First-principles data

Formula; Symmetry; Case; Functional; Mean atomic volume [Å³/atom]; experimental value
ZrWC; P3m1; -; DFT-PBEsol; 14.1; -
yttrium dialuminide (YAl2); Fd-3m; -; DFT-PBEsol; 19.8; -
delta-AuSn; P63/mmc; +2% biaxial strain in the (11-20) plane; DFT-PBE; 24.2; unstrained AuSn (P63/mmc): volume 22.35 Å³/atom (diffraction)
antifluorite lithium oxide; -; biaxially strained by -3% in the (001) plane; DFT (LDA); 7.5; unstrained Li2O (Fm-3m): volume 8.23 Å³/atom (diffraction)
Zr2CN; P4/mmm; (1+1) SL; BLYP; 13.0; -
rock-salt scandium nitride; Fm-3m; -; DFT-r2SCAN; 11.4; volume 11.39 Å³/atom (diffraction)
WMoC; I-4m2; -; PET-OMAD-S (machine-learned potential); 12.2; -
lithium borocarbide (LiBC); P6_3/mmc; -; DFT-PBEsol; 7.5; -
tetragonal perovskite lead titanate; -; 5 GPa; PET-OMAD-S (machine-learned potential); 11.9; PbTiO3 (P4mm) at ambient pressure: volume 12.67 Å³/atom (158 K, diffraction)
rock-salt strontium oxide; Fm-3m; 12 GPa; DFT-PBE; 15.7; SrO (Fm-3m) at ambient pressure: volume 14.99 Å³/atom (diffraction)
cubic barium fluoride; -; 2 GPa; PET-OMAD-S+D3(BJ) (machine-learned potential); 18.5; BaF2 (Fm-3m) at ambient pressure: volume 19.86 Å³/atom (diffraction)
KTaO3; Pm-3m; +1.2% biaxial strain in the (001) plane; PET-OMat-S (machine-learned potential); 13.3; unstrained KTaO3 (Pm-3m): volume 12.69 Å³/atom (298 K, diffraction)